Task: estimate the PBE result for cubic La3IrIn (110) (space group Pm-3m).
Answer: work function 2.6 eV

Q: What does r2SCAN give for tetragonal CsRu2P2 (space group I4/mmm)?
A: The net moment is 0.0 μB/atom.

Q: What does our DFT code (r2SCAN) give for GaAs with a GaP content of 10% and beryllium doping of 10^19.9 cm⁻³, for a growth temperature of 600 °C and an anion share of 0.4?
A: The log10 of the solubility per cm³ is 20.29.

Task: estimate the r2SCAN+rVV10 result for hexagonal CsMgCl3 (21-31) (space group P63/mmc).
Answer: surface energy 0.3 J/m2

Q: What does PBE give for orthorhombic BaAu (001) (space group Pnma)?
A: The work function is 2.3 eV.

Q: What does r2SCAN+rVV10 give for rhombohedral ZnAl2O(BO3)2 (space group R32)?
A: The density-of-states mass of the electrons is 0.53 mₑ, the electron mass in the lightest direction is 0.53 mₑ, the electron mass in the heaviest direction is 0.54 mₑ, the electrons' distance to the next band at their edge is 2.54 eV, the density-of-states mass of the holes is 10.18 mₑ and the hole mass in the lightest direction is 2.08 mₑ.

Q: What does our DFT code (PBE, five facets) give for L1_2 Ir3Ta at Ta richness 0.5?
A: The mean surface energy is 2.87 J/m², the spread of the work function is 409 meV and the mean surface stress is 2.44 N/m.

Q: What does r2SCAN+rVV10 give for tetragonal InTe (space group I4/mcm)?
A: The density is 6.28 g/cm³, the cohesive energy is 2.95 eV/atom and the states at Fermi level is 0.02 per eV per atom.
As measured, it has a density of 6.29 g/cm³ (tetragonal).

Task: estimate the r2SCAN result for tetragonal BaAl2Si2 (103) (space group I4/mmm).
Answer: work function 3.8 eV

Q: What does r2SCAN give for orthorhombic CsNaPd4P4 (space group Pmc21)?
A: The density is 5.20 g/cm³, the energy above competing phases is 59 meV/atom, the cohesive energy is 3.70 eV/atom and the states at Fermi level is 0.21 per eV per atom.

Q: What does r2SCAN+U give for rhombohedral CoO2H (space group R-3m)?
A: The energy of formation is -1.2 eV/atom.

Task: estimate the PBE result for LaPt (space group Cmcm).
Answer: density 10.84 g/cm³, energy above competing phases -91 meV/atom, cohesive energy 6.05 eV/atom and states at Fermi level 0.73 per eV per atom

Q: What does r2SCAN+rVV10 give for double perovskite Sr2MgMoO6 (space group I4/m)?
A: The energy of formation is -3.0 eV/atom.

Task: estimate the an estimate of Eu²⁺'s light (r2SCAN+U ΔSCF and a learned potential's force constants) result for SrAl2S4 (space group P21/c).
Answer: estimated Stokes shift of Eu²⁺ 0.21 eV and estimated width of Eu²⁺'s emission band at 300 K 180 meV

Task: estimate the a learned potential, on slabs that it relaxed and DFT didn't result for Ti3GaC2 (space group P63/mmc).
Answer: mean surface energy of the equilibrium shape, from slabs that a learned potential relaxed and DFT didn't 2.79 J/m², share of the equilibrium shape on its main form of face, from slabs that a learned potential relaxed and DFT didn't 33 %, flatness of the equilibrium shape, from slabs that a learned potential relaxed and DFT didn't 1.1, elongation of the equilibrium shape, from slabs that a learned potential relaxed and DFT didn't 1 and sphericity of the equilibrium shape, from slabs that a learned potential relaxed and DFT didn't 0.93

Task: estimate the HSE06 defect and phase energies in mass-action equilibrium result for cadmium-doped GaSe with a dopant concentration of 10^18.05 cm⁻³, grown at 900 °C and anion share 1.
Answer: supersaturation 0.267 eV

Task: estimate the r2SCAN result for tetragonal B4AsP3 (space group I-42m).
Answer: shear modulus 164 GPa and Young's modulus 368 GPa

Task: estimate the VASP (PBE) result for the (001) surface of Ge-containing Si at a relative Cl chemical potential of −0.115 eV.
Answer: surface energy 0.449 J/m², clearing potential -0.867 eV, mean surface stress 0.196 N/m and distance to a phase boundary 0.75 eV

Task: estimate the r2SCAN+rVV10 result for cubic Ni3CdN (space group Pm-3m).
Answer: density 9.13 g/cm³, energy above competing phases -116 meV/atom, cohesive energy 4.30 eV/atom and states at Fermi level 0.49 per eV per atom

Q: What does VASP (PBEsol with hybrid band edges) give for MoSe2 doped to 10^15.3 cm⁻³ with niobium, grown at 675 °C in 10^−0.5 bar of hydrogen with the anion chemical potential a fraction 0.6 of the way from the anion-poor to the anion-rich limit, and subsequently annealed at 650 °C?
A: The log10 of the holes per cm³ is 15.27, the acceptor level is 0.147 eV, the log10 of the solubility per cm³ is 20.66 and the supersaturation is -1.52 eV.

Task: estimate the DFT code (PBEsol) result for SiC: 4H-SiC with 2 N added and 3 C removed, in charge state +2, structure 46e29c.
Answer: energy from the start -0.33 eV

Q: What does r2SCAN give for monoclinic TmS2 (space group P21/c)?
A: The energy of formation is -2.0 eV/atom.

Task: estimate the r2SCAN result for hexagonal ThRuAl (10-10) (space group P-62m).
Answer: work function 2.9 eV

Task: estimate the DD-r2SCANH with spin-orbit coupling result for hexagonal YHgP3O9 (space group P-6c2).
Answer: excess of the least direct gap over the band gap by DD-r2SCANH 0.11 eV

Q: What does r2SCAN give for orthorhombic Ni4CdB4 (space group Pmmn)?
A: The volume is 9 Å³/atom.

Task: estimate the r2SCAN result for cubic CaPd6Sb (space group Fm-3m).
Answer: volume 16 Å³/atom

Q: What does r2SCAN give for hexagonal ReB2?
A: The energy of formation is -0.5 eV/atom.

Q: What does optB86b-vdW give for orthorhombic InSnF3 (space group P212121)?
A: The net moment is 0.0 μB/atom.

Task: estimate the HSE06 result for 15R-ZnS (space group R3m).
Answer: calculated band gap 3.3 eV
When ZnS (phase not stated) is measured, the band gap is 3.54 eV (bulk).

Task: estimate the r2SCAN result for trigonal PbHg2Zr4N3 (space group P-3m1).
Answer: volume 17 Å³/atom

Task: estimate the GW (G0W0 from r2SCAN) result for CdAl2Se4 (space group I-42m).
Answer: calculated band gap 3.3 eV
Experiment gives CdAl2Se4 (I-4) an optical gap of 2.95 eV (assuming a direct transition, at room temperature, by optical transmittance and reflectance, on a single crystal).

Q: What does r2SCAN give for trigonal Ni2In2Ga (0001) (space group P-3m1) (spin polarization neglected)?
A: The surface energy is 1.1 J/m2.